Simulation summary

With DFT (PBEsol), we obtain for LaAlInN3 (P3m1) (on the lattice of YAlInN3) a calculated band gap of 0.26 eV.

Calculations on Ge2BiSbTe5 (P1) (P1 order with 56% unlike pairs) with PBE0 yield a calculated band gap of 1.07 eV.

Calculations on Co8MoNbTa2 (P3m1, no. 156) (+2.4% equibiaxial strain in (0001), other strain components zero) with DFT (PBE) yield a calculated band gap of 0.00 eV.

Calculations on Mo4SSe7 (Pm, no. 6) with PBE0 yield a calculated band gap of 2.02 eV.

With hybrid DFT (HSE06), we obtain for cubic perovskite lead(II) titanate (7.5 GPa) a calculated band gap of 2.71 eV.

With HSE06@PBE, we obtain for CsAuSe (Cmcm) (+2.4% uniaxial strain along [100]) a calculated band gap of 2.58 eV.

With DFT (LDA), we obtain for Ti3CN2 (I4/mmm, no. 139) a calculated band gap of 0.00 eV.

With DFT (PBEsol), we obtain for Ba10InAl10Sn (Pmm2) a calculated band gap of 0.00 eV.

With HSE06@PBE, we obtain for AlGaIn2O6 (Cm, no. 8) (applied [100]–[010] shear of +2.25%) a calculated band gap of 2.99 eV.

Calculations on beta-quartz GeO2 (P6222) with HSE06@PBE yield a calculated band gap of 5.25 eV. When GeO2 (rutile, P42/mnm) is measured, the band gap is 4.6 eV (single crystal, spectroscopic ellipsometry).

With DFT (PBEsol), we obtain for NiAg2In (P3m1) a calculated band gap of 0.00 eV.

Calculations on ScY3O6 (Cm, no. 8) with DFT (PBE) yield a calculated band gap of 3.81 eV.

Calculations on potassium metaantimonate (R-3, no. 148) (applied [0001]–[11-20] shear of +6.75%) with HSE06+D3(BJ)-ATM yield a calculated band gap of 4.20 eV.

With PBE0@PBE, we obtain for In2Cd3GeO8 (Cm, no. 8) (-3% [100] uniaxial strain) a calculated band gap of 2.50 eV.

With DFT (PBEsol), we obtain for CuAu-ordered InGaP2 (P-4m2, no. 115) (1.5 GPa) a calculated band gap of 0.94 eV. In experiments on InGaP2 (phase not stated) at ambient pressure, the band gap is 1.8 eV.

With r2SCAN+rVV10, we obtain for C-type lanthanum sesquioxide a calculated band gap of 3.79 eV. Measurements on La2O3 (C-form, Ia-3) find an optical gap of 5.6 eV (film, onset of strong absorption, UV absorption edge).

Calculations on titanium(IV) oxide (P3_221, no. 154) with PBE0 yield a calculated band gap of 5.77 eV. In experiments on TiO2 (phase not stated), the band gap is 3.0 eV (bulk).

With HSE06@PBE, we obtain for Li2WO4 (Fd-3m) a calculated band gap of 6.54 eV. Experimentally, Li2WO4 (R-3) has an optical gap of 3.5 eV (indirect allowed Tauc fit, UV-Vis Kubelka-Munk Tauc plot).

With DFT (r2SCAN), we obtain for Al3AsSb2 (P3m1, no. 156) (-3% biaxial strain parallel to (11-20)) a calculated band gap of 0.63 eV.

Calculations on Ti2PbSrO6 (Pmm2, no. 25) (-2.25% equibiaxial strain in (010), other strain components zero) with DFT (PBEsol) yield a calculated band gap of 1.94 eV. As measured, Pb0.5Sr0.5TiO3 (alloy) has an optical gap of 3.55 eV (film).

With HSE06@PBE, we obtain for Mg2SrP2 (P-3m1, no. 164) a calculated band gap of 2.19 eV.

With LAK, we obtain for zinc-blende carborundum a calculated band gap of 2.19 eV. Experiment gives it a band gap of 2.3 eV.

Calculations on a sheet of carbon (under an in-plane biaxial strain of +1.6%) with SCAN yield a calculated band gap of 0.00 eV.

With HSE06@PBE, we obtain for Ge2SSe (P2_1/m, no. 11) (-1.5% [010] uniaxial strain) a calculated band gap of 1.36 eV. In the lab, unstrained Ge2SSe (alloy, Pnma) shows a band gap of 1.28 eV (optical absorption).